Computed values

Task: estimate the DFT (PBEsol) result for rhombohedral ordered Sn0.5Ge0.25Si0.25 (space group #160).
Answer: lowest q = 0 optical phonon frequency ν_opt (minus sign if imaginary) 45.57 cm-1

Q: What does DFT (PBEsol) give for Ge3Si (space group P-6m2) (-1% uniaxial strain along [0001])?
A: The cell length a is 3.973 Å, the lattice parameter c is 12.88 Å, the calculated density is 4.639 g/cm^3, the average nearest-neighbour interatomic distance is 2.413 Å, the shortest Si–X distance (X in the first shell) is 2.360 Å and the d_max from Si to its first coordination shell is 2.420 Å.

Q: What does PET-OMat-S (machine-learned potential) give for cubic Co4AlSiO8 (space group #216) (uniaxial strain ∥ [111]: +2.4%)?
A: The E(ε) − E(0) is 3.644 meV atom⁻¹ and the σ (uniaxial, tension positive) is 5.068 GPa.

Task: estimate the DFT-LDA result for rhombohedral Cd6Se5Te (space group #146) (uniaxial strain ∥ [0001]: -1%).
Answer: average volume per atom 28 A^3/atom

Task: estimate the r2SCAN meta-GGA result for monoclinic ScGaAl2Sb4 (space group #8).
Answer: mean distance between the scandium site and the 4 closest atoms 2.831 Å

Q: What does MEAM (force field) give for trigonal MnCoNi (space group #156) ((0001) biaxial strain, ε = -3%)?
A: The average volume per atom is 11 A^3/atom.

Q: What does rigid-ion Morse (force field) give for Ruddlesden-Popper Ba2SnO4 ((001) biaxial strain, ε = -3.6%)?
A: The lowest q = 0 optical phonon frequency ν_opt (minus sign if imaginary) is 89.98 cm-1.

Task: estimate the PET-OMat-S (machine-learned potential) result for tetragonal VWO5 (space group #107) (remark: without LO-TO splitting).
Answer: maximum zone-center phonon frequency (no LO-TO splitting) 949 cm-1

Q: What does PET-OMat-S (machine-learned potential) give for trigonal Ga3AlAs3Sb (space group #156) ((10-10) biaxial strain, ε = -2.4%)?
A: The E(ε) − E(0) is 10.85 meV atom⁻¹ and the direction-averaged in-plane stress σip (positive for tension) is -2.947 GPa.

Task: estimate the r2SCAN meta-GGA result for orthorhombic ordered NiGe0.5Si0.5 (space group #25) (uniaxial strain ∥ [100]: +1%).
Answer: density of electronic states g(E) within roughly 0.2 eV on either side of the Fermi level 0.287 states/eV per atom and mean Fermi speed 6.212 10⁵ m/s

Q: What does PW91 give for trigonal Ru2PtNi (space group #156) (remark: doubtful: it includes the strain energy of another functional's geometry)?
A: The formation energy per atom is 0.0 eV atom⁻¹.

Q: What does r2SCAN meta-GGA give for orthorhombic Ba3Co2O5 (space group #71)?
A: The total magnetic moment per atom is 0.0 μB/atom.

Q: What does DFT (PBEsol) give for SnSi5C6 (space group P3m1)?
A: The formation energy per atom is 0.0 eV atom⁻¹.

Task: estimate the DFT (PBEsol) result for Mo2S3Te (space group P3m1) (remark: doubtful: it includes the strain energy of another functional's geometry).
Answer: formation energy per atom -0.7 eV atom⁻¹

Task: estimate the DFT (PBEsol) result for cubic TiAs (space group #225).
Answer: calculated density 6.056 g/cm^3, average nearest-neighbour interatomic distance 2.563 Å, cell length a 5.126 Å and mean distance between the arsenic site and the 6 closest atoms 2.563 Å

Q: What does DFT (PBEsol) give for cubic TiGe (space group #216) (keeping the SnGe lattice)?
A: The ν (Hill average) is 0.426, the polycrystalline P-wave velocity is 3.226 km s⁻¹, the polycrystalline shear wave velocity is 1.159 km s⁻¹ and the Debye temperature from elastic wave velocities is 128.2 K.

Task: estimate the r2SCAN meta-GGA result for orthorhombic IrWO5 (space group #38) ((001) biaxial strain, ε = +1.6%).
Answer: density of electronic states g(E) within roughly 0.2 eV on either side of the Fermi level 0.263 states/eV per atom, E(ε) − E(0) 11.84 meV atom⁻¹ and direction-averaged in-plane stress σip (positive for tension) 9.053 GPa

Task: estimate the MACE-MPA-0 (machine-learned potential) result for monoclinic Ga3P2As (space group #9).
Answer: formation energy per atom -0.4 eV atom⁻¹

Task: estimate the SevenNet-0 (machine-learned potential) result for orthorhombic ordered Hf0.75Ti0.25O2 (space group #25).
Answer: formation energy per atom -3.4 eV atom⁻¹

Task: estimate the DFT (PBEsol) result for tetragonal PbAl2TiO6 (space group #123) (remark: doubtful).
Answer: CBM effective mass 1.10 m_0

Task: estimate the DFT-LDA result for tetragonal Li6O2ClBr (space group #123) (uniaxial strain ∥ [001]: +2.4%).
Answer: average volume per atom 12 A^3/atom

Q: What does PBE+D3(BJ) give for β-InSe?
A: The second-order elastic constant C33 is 39.48 GPa, the second-order elastic constant C44 is 9.03 GPa and the ν (Hill average) is 0.276.

Q: What does AM05 give for tetragonal HfO2 (space group #137)?
A: The Voigt–Reuss–Hill shear modulus is 70.82 GPa, the Young's modulus (Voigt–Reuss–Hill average) is 190.6 GPa, the second-order elastic constant C11 is 393.4 GPa, the second-order elastic constant C12 is 241.6 GPa and the second-order elastic constant C13 is 73.86 GPa.
When HfO2 (P21/c) is measured, the shear modulus is 109.2 GPa (powder, sonic resonance at room temperature). When HfO2 (phase not stated) is measured, the Young's modulus is 220 GPa.

Task: estimate the DFT (PBEsol) result for fluorite-type SnO2 (space group Fm-3m) (on the lattice of ZrO2).
Answer: lowest q = 0 optical phonon frequency ν_opt (minus sign if imaginary) 322.3 cm-1